Computed values

[DFT-r2SCAN] Mn3Cr5Fe3Si5 (space group R3m), +1.5% biaxial strain in the (0001) plane (remark: doubtful: the cells may be in different spin or electronic states, so their differences needn't come from the stated change): density of states within about 0.4 eV of the Fermi energy = 0.602 states/eV per atom
[LDA+SOC] PuPd2Si2 (plutonium palladium silicide) (space group I4/mmm), biaxially strained by +2.4% in the (110) plane: density of states within about 0.4 eV of the Fermi energy = 1.327 states/eV per atom, largest on-site spin moment = 4.474 Bohr magnetons, maximum magnitude of the site-projected orbital moment = 2.805 Bohr magnetons
[r²SCAN+rVV10] InBi4Se7 (indium bismuth selenide) (space group P-3m1), biaxially strained by +2% in the (0001) plane (remark: doubtful: the average over energy may be far from the value at the Fermi level itself, and can even change the other way): density of states within about 0.4 eV of the Fermi energy = 0.245 states/eV per atom
[r²SCAN-L] intermetallic CoPd2 (space group Pnma): density of states within about 0.4 eV of the Fermi energy = 1.013 states/eV per atom, near-E_F spin polarization = -63.69 %, largest on-site spin moment = 2.022 Bohr magnetons
[vdW-DF-C09] LaMnRuP2 (space group I-4m2): density of states within about 0.4 eV of the Fermi energy = 0.709 states/eV per atom
[DFT-HSE06] intermetallic Co2Ru4Ni6Cu3 (space group C2/m), -0.75% uniaxial deformation along [010] (remark: doubtful: the run may have ended in a false, metastable or unconverged electronic or spin state): density of states within about 0.4 eV of the Fermi energy = 0.404 states/eV per atom, near-E_F spin polarization = -0.68 %, largest on-site spin moment = 2.201 Bohr magnetons, total energy per atom referenced to zero strain = 0.414 meV atom⁻¹
[DFT-PBEsol] Y3InN2 (space group P63/mmc), at 16 GPa: density of states within about 0.4 eV of the Fermi energy = 0.422 states/eV per atom
[DFT-PBEsol] intermetallic NbRu5CoAl5 (space group I-4m2): density of states within about 0.4 eV of the Fermi energy = 0.594 states/eV per atom
[DFT-HSE06] Ti3AlC2 (space group P63/mmc), +4.5% shear strain between [1-100] and [0001]: density of states within about 0.4 eV of the Fermi energy = 0.226 states/eV per atom, total energy per atom referenced to zero strain = 10.85 meV atom⁻¹, tangential stress = 6.047 GPa
[DFT-HSE06] HgSnAs2 (mercury tin arsenide) (space group Pmn21) (remark: doubtful): density of states within about 0.4 eV of the Fermi energy = 0.071 states/eV per atom
[DFT-r2SCAN] HfNbO4 (hafnium niobium oxide) (space group P-421m): density of states within about 0.4 eV of the Fermi energy = 0.559 states/eV per atom
[DFT-r2SCAN] TiTa2Mo (space group P4/mmm): density of states within about 0.4 eV of the Fermi energy = 1.221 states/eV per atom, total energy with respect to the Fm-3m-ordered phase = -17.82 meV atom⁻¹
[rVV10] UCu2Si2 (uranium copper silicide) (space group I4/mmm): density of states within about 0.4 eV of the Fermi energy = 1.042 states/eV per atom, largest on-site spin moment = 2.100 Bohr magnetons; vs experimental value: ordered moment = 2 μB (for U, neutron powder diffraction)
[r²SCAN+D3(BJ)] NaLi5Se6 (space group R32): density of states within about 0.4 eV of the Fermi energy = 0.319 states/eV per atom
[DFT-PBEsol] SnCu2SeS2 (space group C2/m): density of states within about 0.4 eV of the Fermi energy = 0.485 states/eV per atom
[DFT-PBEsol] intermetallic Mg2Pd5Ag3Au2 (space group Cm), pressurized to 7.5 GPa: density of states within about 0.4 eV of the Fermi energy = 0.361 states/eV per atom